{"compound": "ilmenite-type MgGeO3", "space_group": "R-3", "method": "PET-MAD-S 1.6 (machine-learned potential)", "cell volume per atom [A^3/atom]": 9.7, "expt.": "volume = 9.67 Å³/atom (diffraction)"}
{"compound": "ordered In0.5Ga1.5O3", "space_group": "Cm", "system": "pressurized to 6 GPa", "method": "PBEsol", "me* [m_0]": 0.21}
{"compound": "ordered ZnS0.6Se0.4", "space_group": "R3m", "system": "pressurized to 2 GPa", "method": "PBEsol+D3(BJ)", "harmonic mean of the directional hole effective masses [m_0]": 0.361}
{"compound": "MgCu2-type ZrV2", "system": "biaxially strained by -3.6% in the (001) plane", "method": "PET-OMAD-S (machine-learned potential)", "total energy per atom referenced to zero strain [meV atom⁻¹]": 7.514, "mean in-plane stress σ∥ (positive = tensile) [GPa]": -3.775}
{"compound": "TiPtSe4", "space_group": "P-3m1", "system": "fixed CrPtSe4 cell", "method": "rev-vdW-DF2", "average nearest-neighbor distance [Å]": 2.543, "mean distance between the titanium site and the 6 closest atoms [Å]": 2.581}
{"compound": "Zn5Sn", "space_group": "R32", "method": "PBEsol", "remark": "doubtful: it includes the strain energy of another functional's geometry", "heat of formation [eV atom⁻¹]": 0.12}
{"compound": "WSe3", "space_group": "Pm-3m", "method": "revTPSS", "remark": "doubtful", "average electron speed at the Fermi level [10⁵ m/s]": 5.446}
{"compound": "ordered Hf0.5Ti0.5NbSi2", "space_group": "Pmmm", "method": "rev-vdW-DF2", "cell volume per atom [A^3/atom]": 16.1}
{"compound": "CsAsF6", "space_group": "R-3", "method": "HSE06@PBE", "calculated minimum direct band gap [eV]": 8.284}
{"compound": "ordered KSn0.5Ge0.5Cl3", "space_group": "Pm", "system": "biaxially strained by +0.75% in the (100) plane", "method": "LAK", "me* [m_0]": 2.34}
{"compound": "NaSb3O9", "space_group": "P6/mmm", "system": "-1% biaxial strain in the (0001) plane", "method": "PBE", "cell volume per atom [A^3/atom]": 14.6}
{"compound": "TaAl", "space_group": "P4/mmm", "method": "r2SCAN", "cell volume per atom [A^3/atom]": 16.6}
{"compound": "GaB4N5", "space_group": "R3m", "system": "biaxially strained by +2% in the (10-10) plane", "method": "PET-OMat-S (machine-learned potential)", "cell volume per atom [A^3/atom]": 7.2}
{"compound": "TaSi3Ge4", "space_group": "P-43m", "method": "PBE", "D(E) averaged from about 0.2 eV below to about 0.2 eV above EF [states/eV per atom]": 0.458, "Voigt–Reuss–Hill shear modulus [GPa]": 25.08, "E_Hill [GPa]": 67.24, "c11 [GPa]": 96.64, "c12 [GPa]": 57.15, "c44 [GPa]": 29.43}
{"compound": "TlGaSe2", "space_group": "I222", "method": "PW91", "calculated electronic band gap [eV]": 0.30, "expt.": "TlGaSe2 (C2/c): band gap = 1.93 eV"}
{"compound": "ordered Ta0.5Nb0.5WCN", "space_group": "Pmm2", "method": "LDA", "D(E) averaged from about 0.2 eV below to about 0.2 eV above EF [states/eV per atom]": 0.146}